formula, symmetry, observed, method, result
NaTiS2, No. 166, "a = 3.469, c = 20.58 Å (diffraction)", LDA, calculated density 3.317 g/cm^3; mean nearest-neighbour (NN) spacing 2.514 Å; cell parameter a 3.437 Å; unit-cell parameter c 19.82 Å; avg. NN distance at the Ti site (6 neighbors) 2.439 Å
LaRh2InPb, No. 107, -, PBEsol, calculated density 9.936 g/cm^3; mean nearest-neighbour (NN) spacing 2.770 Å; cell parameter a 4.461 Å; unit-cell parameter c 11.20 Å; avg. NN distance at the Pb site (5 neighbors) 2.688 Å
LaSi2, No. 213, "LaSi2 (tetragonal, ThSi2 type, I41/amd): density 5 g/cm³", PBEsol, calculated density 5.011 g/cm^3; mean nearest-neighbour (NN) spacing 2.612 Å; cell parameter a 6.371 Å; avg. NN distance at the La site (8 neighbors) 3.192 Å
BN, No. 42, BN (phase not stated): density 2.3 g/cm³ (pyrolytic), rVV10, calculated density 2.247 g/cm^3; mean nearest-neighbour (NN) spacing 1.452 Å; cell parameter a 2.518 Å; lattice parameter b 6.691 Å; unit-cell parameter c 4.355 Å; smallest separation between any boron atom and another atom 1.452 Å